First-principles data

When SnBiO2Cl [I4mm] is calculated with DD-r2SCANH, the calculated smallest direct gap is 2.818 eV. We ran r²SCAN on RbMgAuSe2 [P2/c] (fixed KMgAuSe2 cell) and found that its calculated band gap is 2.55 eV. When Cu3Zn [P4/mmm] is calculated with PBEsol, the density of states within about 0.2 eV of the Fermi level is 0.294 states/eV per atom, the mean Fermi velocity is 9.626 10⁵ m/s, the Drude plasma energy (mean over directions) is 8.765 eV, the Drude plasma energy (in the basal plane) is 8.774 eV, the Drude plasma energy (along c) is 8.747 eV and the resistivity times mean free path, ρλ (mean over directions) is 7.094 10⁻¹⁶ Ω m². When B20 RuSi is calculated with HSE06, the calculated smallest direct gap is 0.875 eV. In the lab, it shows a band gap of 0.26 eV (electrical transport).